Simulation summary

Pb$_2$AlHf$_4$N$_2$ (P6$_3$/mmc, #194) | r2SCAN+rVV10 | energy of formation: -0.97 eV per atom
VMg$_2$B$_5$ (R$\bar{3}$m, #166), (0001) facet | RPBE | adsorption energy of OH by RPBE: -1.57 eV | adsorption energy of Cl by RPBE: -1.61 eV | adsorption energy of Cl less that of OH by RPBE: -0.04 eV
marcasite-type RuAs$_2$ (Pnnm, #58) | hybrid DFT (HSE06) | volume: 16.5 Å³ per atom [measured: volume = 16.61 Å³/atom (diffraction)]
KLiAgSbS4 (P-421m) | r2SCAN+rVV10 | volume: 24.1 Å³ per atom
Ru2AlGe (Fm-3m) | DFT (r2SCAN) | volume: 13.3 Å³ per atom
GdRu₁₅RhGe₁₅ (#146) | DFT (r2SCAN) | energy of formation: -0.25 eV per atom
IrLa$_2$Cl$_2$ (P$\bar{3}$m1, #164), (0001) facet, slab: large | DFT (r2SCAN) | adsorption energy of H by r2SCAN: -0.46 eV | adsorption energy of CO by r2SCAN: -0.03 eV | adsorption energy of H less that of CO by r2SCAN: -0.43 eV
Ru$_2$Ba$_{10}$O$_{13}$ (Cmmm, #65) | DFT (r2SCAN) | volume: 18.9 Å³ per atom
HgBeTe2 (I-42d), interstitial H | r2SCAN+rVV10, against HSE06's band edges | defect's donor level, below the conduction-band bottom: 0.96 eV | defect's acceptor level, above the valence-band top: 0.94 eV | defect's deepest level, from the nearer band edge: 0.94 eV | formation energy of interstitial H⁺ at the valence-band top: 1.11 eV
Pa$_2$GeSe (I4$_1$/amd, #141), (001) facet | RPBE | adsorption energy of H by RPBE: -0.05 eV
Al$_8$Sc$_7$NaRb$_2$F$_{48}$ (R$\bar{3}$m, #166) | DFT (r2SCAN) | volume: 13.9 Å³ per atom
Ag3Nb4O12 (Im-3) | DFT (r2SCAN) | density: 6.26 g/cm³ | energy above competing phases: 36 meV/atom | cohesive energy: 5.75 eV/atom | states at Fermi level: 0.38 per eV per atom
TiLu$_2$O$_5$ (Cmcm, #63) | r2SCANh | calculated least direct gap: 4.47 eV | density: 7.18 g/cm³ | energy above competing phases: 68 meV/atom
AuScO2 (R-3m), (01-12) surface | DFT (r2SCAN) | ionization potential: 5.07 eV
NiBi$_2$O$_6$ (P4$_2$/mnm, #136), element: O | r2SCAN+U | energy of a vacancy of O in a face: -0.21 eV
Cu$_3$Si$_2$AsSe$_4$ (Cm, #8) | hybrid DFT (HSE06) | net moment: 0.00 μB per atom
Cs$_3$SeS$_4$ (P$\bar{1}$, #2) | r2SCAN+rVV10 | energy of formation: -0.93 eV per atom
Ba3Ta4O12 (I4/mmm) | DFT (r2SCAN) | energy of formation: -3.21 eV per atom
Cu$_3$TmBa$_2$O$_6$ (P4/mmm, #123) | DFT (r2SCAN) | shear modulus: 48 GPa | Young's modulus: 126 GPa
Hf$_2$As (Pnnm, #58) | DFT (r2SCAN) | net moment: 0.00 μB per atom
Bi$_2$Ca$_2$O$_7$ (Fd$\bar{3}$m, #227) | DFT (r2SCAN) | energy of formation: -1.84 eV per atom
Cu3ZnGa2Si5AsP12 (P1) | DD-r2SCANH with spin-orbit coupling | excess of the least direct gap over the band gap by DD-r2SCANH: 0.02 eV
VSbO$_5$ (P2$_1$/c, #14) | r2SCAN+rVV10 | volume: 10.8 Å³ per atom
SrO$_3$ (Aea2, #41) | G0W0 with spin-orbit coupling | calculated band gap: 5.84 eV
Gd$_2$O$_3$ (Cmce, #64) | DFT (r2SCAN) | energy of formation: -3.62 eV per atom [measured: Gd2O3 (phase not stated): formation enthalpy = -1816 kJ/mol (from heat of combustion of Gd metal, per Gd atom)]
RbY3S4 (R-3m), (0001) surface | r2SCAN+rVV10 | surface energy: 0.57 J/m²
In$_4$GeTe$_4$ (Pa$\bar{3}$, #205) | r2SCAN+rVV10 | density: 5.94 g/cm³ | energy above competing phases: 50 meV/atom | cohesive energy: 3.08 eV/atom
AgTi$_2$N (P4/nmm, #129) | DFT (r2SCAN) | energy of formation: -1.01 eV per atom
MgPt3 (R-3m), (02-21) surface | r2SCAN+rVV10 | surface energy: 1.51 J/m²
(001) RbLiBa₂Th₄CO₃F₁₂ surface (Cmme) | r2SCAN+rVV10 | semilocal electron affinity: -2.16 eV | semilocal ionisation energy: 1.01 eV
CsSc4S6 (C2/m) | DFT (r2SCAN) | density: 3.27 g/cm³ | energy above competing phases: 7 meV/atom | cohesive energy: 5.28 eV/atom | states at Fermi level: 0.25 per eV per atom
Bi$_4$CuNiMg$_2$Sm$_2$ (Pmm2, #25) | HSE06+D3 (remark: 4f moments left out) | net moment: 0.00 μB per atom